Computed values

When Ti6RuCu3 in P4mm is calculated with r2SCAN+rVV10, the volume is 14.6 Å³/atom.
When CdFeF6 in C2 is calculated with r2SCAN+U, the volume is 13.3 Å³/atom.
When BGeLiO4 in No. 82 is calculated with r²SCAN, the volume is 10.0 Å³/atom. As measured, it has a volume of 9.99 Å³/atom (diffraction).
We ran GGA-PBE on Sc5Si4Y in No. 38 and found that its volume is 20.1 Å³/atom.
When W6Co6Be in R-3m is calculated with r²SCAN, the volume is 12.3 Å³/atom.
When Fe2HgK2O5 in No. 13 is calculated with r2SCAN+U, the volume is 17.3 Å³/atom.
We ran GGA-PBE on Ba3O9SrTa2 in No. 164 (non-spin-polarized) and found that its volume is 16.0 Å³/atom. In the lab, Ba3O9SrTa2 (P63/mmc) shows a volume of 16.34 Å³/atom (diffraction).
We ran r²SCAN on La4Fe2As3O4 in I4/mmm and found that its volume is 19.5 Å³/atom.
We ran r²SCAN on AsCePTh in No. 109 and found that its volume is 26.6 Å³/atom.
We ran GGA-PBE on AgIn2Pd2Tb in No. 164 and found that its volume is 20.4 Å³/atom.
When MgO4Os in No. 65 is calculated with r²SCAN, the volume is 10.8 Å³/atom.
When CuZn(OH)4 in P21 is calculated with r2SCAN+rVV10, the volume is 8.3 Å³/atom.